First-principles data

At the optB88-vdW level, a (001)-oriented surface of InO3Sc in No. 12 (19.7 Å film) shows an ionization energy of 6.79 eV. At the PBE+D3 level, a (11-20)-oriented surface of CdPbS2 in No. 166 (8.0 Å film) shows a calculated smallest direct gap of 1.526 eV. According to DFT-r2SCAN, a neutral C-site vacancy (VC) (site 1 of 3) in C5Ti8 in No. 166 (26-atom cell, Ti-rich) has a formation energy of 0.83 eV. At the DFT-r2SCAN level, a neutral Sn-site vacancy (VSn) in hexagonal PtSn (32-atom cell) shows a density of states within about 0.4 eV of the Fermi level of 0.368 states/eV per atom. According to MACE-MPA-0+D3(BJ) (machine-learned potential), a neutral Si-site vacancy (VSi) in willemite-II N4Si3 (28-atom cell, Si-rich) has a formation energy of 11.38 eV. At the DFT-r2SCAN level, a sheet of HfTe2 in P-3m1 (3 layers) shows a work function of 4.83 eV. According to optB86b-vdW, a (001)-oriented surface of rock salt NZr (15.9 Å film) (remark: doubtful: it includes the strain energy of another functional's geometry) has a surface energy of 1.80 J/m². According to TPSS, a substitutional F impurity at the O site (FO) (6-fold site) in Ba2CaMoO6 in No. 87 (16.7% F) has a net spin moment of the cell of 1 μB and a largest spin moment on one atom of 0.751 μB. At the DFT-r2SCAN level, C2N3Nb5 in No. 187 shows a density of states within about 0.4 eV of the Fermi level of 0.406 states/eV per atom. At the DFT (LDA) level, a slab model of the (110) surface of BN (about 9 Å thick, with In for the outermost B) shows a work function of 4.27 eV. At the PET-OMAD-S+D3(BJ) (machine-learned potential) level, Al7GaTe3Se3S2 in Pm shows a formation energy of -0.49 eV per atom. At the DFT-r2SCAN level, a neutral Cu-site vacancy (VCu) in Al3CoCuIr in No. 99 (24-atom cell) shows a density of states within about 0.4 eV of the Fermi level of 0.257 states/eV per atom, a spin polarisation near the Fermi level of 1.52 % and a largest spin moment on one atom of 0.785 μB. At the DFT-PBE level, WMoGe2Si2 in P4mm shows a density of states within about 0.4 eV of the Fermi level of 0.204 states/eV per atom. When Ta2O5 (phase not stated) is measured, the electron affinity is 3.3 eV. According to DFT-PBE, the (010) surface of Ta2O5 in Pmmn (13.1 Å film) has an electron affinity of 4.54 eV. At the DFT-PBEsol level, an ultrathin sheet of S2Sn shows a lattice constant a of 3.646 Å, a mean distance to the nearest neighbour of 2.570 Å, a height between the outermost atoms of 2.949 Å and a mean distance from Sn to its 6 nearest neighbours of 2.570 Å. According to DFT-PBE, Sc substituting for Zr in CaZrPt6 in P4/mmm (1 in 4) has a lattice constant a of 4.068 Å, a lattice constant c of 8.132 Å, a mean distance from the doped site to its 12 nearest neighbours of 2.840 Å and a change in volume per atom of -0.354 %. According to DFT-r2SCAN, a substitutional Fe impurity at the Cu site (FeCu) in Al7CuLa2 in No. 99 (1 in 4) has a substitution energy of 1.28 eV. Experimentally, AuSn4 (Aea2) has a volume of 24.84 Å³/atom (diffraction). According to DFT-PBEsol, η-AuSn4 in Ccce has a volume of 24.8 Å³ per atom. At the DFT (LDA) level, a neutral Hf-site vacancy (VHf) in HfN2Zr in No. 187 (36-atom cell) shows a density of states within about 0.4 eV of the Fermi level of 0.264 states/eV per atom. At the DFT-PBEsol level, CoGdNi4 in No. 65 shows a density of states within about 0.4 eV of the Fermi level of 1.218 states/eV per atom, a spin polarisation near the Fermi level of -41.20 %, a largest spin moment on one atom of 6.832 μB and an energy of mixing from GdNi5 and GdCo5 in the P6/mmm structure of 11.44 meV/atom. According to DFT (LDA), Mg substituting for Ag (next to 9 Ag, 1 Bi, 3 Sb and 1 Sr) in SrAg4SbBi in R3m (1 in 16) (remark: doubtful: it includes the strain energy of another functional's geometry) has a substitution energy of -0.68 eV. At the PBE+D3(BJ) level, an ultrathin sheet of Janus PtSSe (2 layers) shows a mean distance to the nearest neighbour of 2.448 Å, a height between the outermost atoms of 7.413 Å and a mean spacing of the layers of 4.859 Å. At the DFT-PBEsol level, AlGa3In2Sb6 in No. 8 shows a formation energy of -0.08 eV per atom. At the HSE06@PBE level, P substituting for O (site 1 of 2) in GeSiO4 in C2221 (1 in 16) shows a calculated gap between filled and empty levels of 2.680 eV, a net spin moment of the cell of 1 μB and a largest spin moment on one atom of 0.322 μB.